With r2SCAN, we obtain for rhombohedral Mn3 Se6 V1 [R-3, No. 148] a density of electronic states g(E) within roughly 0.2 eV on either side of the Fermi level of 0.492 states/eV per atom, a spin polarization around the Fermi energy of 99.98 % and a largest local spin magnetic moment μ_spin of 4.128 Bohr magnetons.
With PBEsol, we obtain for orthorhombic Pt3 Rb2 S4 [Fmmm, No. 69] (under biaxial strain of -1% in the (001) plane) a lowest optical phonon frequency at Γ (imaginary shown as negative) of 52.51 1/cm, a ⟨ε_∞⟩ of 6.434 and an orientationally averaged refractive index in the long-wavelength limit of 2.537.
Calculations on tetragonal Ca1 Ge4 La1 Ru4 [P4/mmm, No. 123] with PBEsol yield a volume of 18.1 Å^3/atom.
With PBEsol, we obtain for cubic ordered Ba0.25Ca0.75O [Pm-3m, No. 221] a Poisson's ratio (Hill) of 0.251, a speed of sound (longitudinal, polycrystalline) of 6.518 km s⁻¹, a transverse wave speed c_T in a polycrystalline solid of 3.757 km s⁻¹ and an elastic Debye temperature θ_D of 494.0 K.
With PET-MAD-S 1.6 (machine-learned potential), we obtain for hexagonal Hf3 Pd2 Sn3 [P-62m, No. 189] a bulk modulus of 112 GPa.
With HSE06, we obtain for trigonal O2 Se1 Yb2 [P-3m1, No. 164] (under 3 GPa) an electron effective mass of 0.42 mₑ.
Calculations on tetragonal Be1 Pb4 S4 Te1 [I4/m, No. 87] with PBEsol yield a harmonic mean of the directional hole effective masses of 0.459 mₑ.
Calculations on hexagonal Mo1 Se2 [P-6m2, No. 187] (under 1.5 GPa) with PBEsol yield a computed band-gap energy of 1.13 eV. In experiments on Mo1 Se2 (P-6m2), the optical gap is 1.64 eV (film, 1 layer, 12 K, micro-photoluminescence).
Calculations on cubic Cu1 Mo1 Nb1 Ru1 [F-43m, No. 216] with PET-OMat-S (machine-learned potential) yield a formation energy of 0.20 eV/atom.
With PBEsol, we obtain for tetragonal Cd1 Mn1 O3 [I4/mcm, No. 140] (keeping the CdTiO3 lattice) a computed band-gap energy of 0.00 eV.
Calculations on monoclinic Mo3 Nb7 [C2/m, No. 12] with SevenNet-l3i5 (machine-learned potential) yield a bulk modulus of 197 GPa.
Calculations on hexagonal Ru1 Si3 Zr2 [P63/mmc, No. 194] with SevenNet-0 (machine-learned potential) yield a volume of 15.4 Å^3/atom.
With HSE06, we obtain for NaFeHfTe4 [Cm] a density of electronic states g(E) within roughly 0.2 eV on either side of the Fermi level of 0.169 states/eV per atom, a spin polarization around the Fermi energy of 67.17 % and a largest local spin magnetic moment μ_spin of 2.125 Bohr magnetons.
With SevenNet-l3i5 (machine-learned potential), we obtain for orthorhombic Nb2 P3 Ta1 [Immm, No. 71] (under 3 GPa) a volume of 16.0 Å^3/atom.
With r2SCAN+rVV10, we obtain for triclinic C4H5N3O2 [P1, No. 1] (+1.5% strain applied along the [100] axis) a volume of 9.1 Å^3/atom. As measured, unstrained C4H5N3O2 (P1) has a volume of 9.69 Å³/atom (105 K, diffraction).
Calculations on orthorhombic Hf1 La2 Pt4 Ti2 Zr1 [C222, No. 21] with PBEsol (remark: without LO-TO splitting) yield a highest phonon wavenumber at q = 0 (without LO–TO splitting) of 279 1/cm.
Calculations on tetragonal Cu1 Ni2 Sn1 [P4/mmm, No. 123] with SCAN+rVV10 yield a formation energy of -0.09 eV/atom.
With r2SCAN, we obtain for cubic Cd1 Li1 Pt1 V1 [F-43m, No. 216] an elastic stiffness c44 of 67.42 GPa, a Poisson's ratio (Hill) of 0.352, a speed of sound (longitudinal, polycrystalline) of 4.441 km s⁻¹, a transverse wave speed c_T in a polycrystalline solid of 2.119 km s⁻¹ and an elastic Debye temperature θ_D of 288.1 K.
With PBEsol, we obtain for rhombohedral Al1 B1 Ga3 N5 [R3m, No. 160] a computed band-gap energy of 2.50 eV.
With SCAN0, we obtain for triclinic C16H4F6P2Se2 [P-1, No. 2] a computed min. direct gap of 3.062 eV.
With PBEsol, we obtain for orthorhombic WP2 (+4.5% shear, axes [001] and [100]) a density of electronic states g(E) within roughly 0.2 eV on either side of the Fermi level of 0.181 states/eV per atom, a ΔE vs. the undeformed cell of 14.96 meV/atom and a τ of 7.284 GPa.
With PBEsol, we obtain for rhombohedral Cd2 In1 O6 Sb1 [R3, No. 146] a bulk modulus of 156 GPa.
With MVS, we obtain for trigonal Ni2 Pd1 Sn2 [P3m1, No. 156] a density of electronic states g(E) within roughly 0.2 eV on either side of the Fermi level of 0.437 states/eV per atom.
Calculations on tetragonal Pt1 Ru3 Si4 Zr2 [P-4m2, No. 115] with PBEsol (remark: without LO-TO splitting) yield a highest phonon wavenumber at q = 0 (without LO–TO splitting) of 498 1/cm.
Calculations on orthorhombic Co2 Fe1 Pd3 [Pmm2, No. 25] with EAM (force field) yield a volume of 13.2 Å^3/atom.
Calculations on monoclinic O2 V1 [C2/m, No. 12] with PBEsol yield a speed of sound (longitudinal, polycrystalline) of 7.453 km s⁻¹, a transverse wave speed c_T in a polycrystalline solid of 3.917 km s⁻¹ and an elastic Debye temperature θ_D of 603.4 K. In the lab, O2 V1 (phase not stated) shows a Debye temperature of 750 K (150 to 300 K, calorimetric, heat capacity).
With PET-OMat-S (machine-learned potential), we obtain for orthorhombic Fe1 Pt1 [Pmma, No. 51] a volume of 12.9 Å^3/atom. In the lab, Fe1 Pt1 (P4/mmm) shows a volume of 13.80 Å³/atom (diffraction).
With PET-OMAD-S+D3(BJ) (machine-learned potential), we obtain for monoclinic C6H3I3 [C2/c, No. 15] a volume of 17.3 Å^3/atom.
With r2SCAN, we obtain for monoclinic ordered Cd0.75Zn0.25Te [C2/m, No. 12] a density of electronic states g(E) within roughly 0.2 eV on either side of the Fermi level of 0.155 states/eV per atom.
Calculations on anatase-type ZrO2 [I41/amd, No. 141] with SevenNet-0 (machine-learned potential) yield a total energy with respect to the Pca21 structure of -4.94 meV/atom.
With MACE-MPA-0 (machine-learned potential), we obtain for orthorhombic Co1 Cu3 Sc4 [Pmm2, No. 25] a formation energy of -0.27 eV/atom.
Calculations on triclinic C52H46O4 [P-1, No. 2] (under 1 GPa) with r2SCAN+D3(BJ) yield a volume of 8.5 Å^3/atom. Experiment gives C52H46O4 (P-1) at ambient pressure a volume of 9.51 Å³/atom (100 K, diffraction).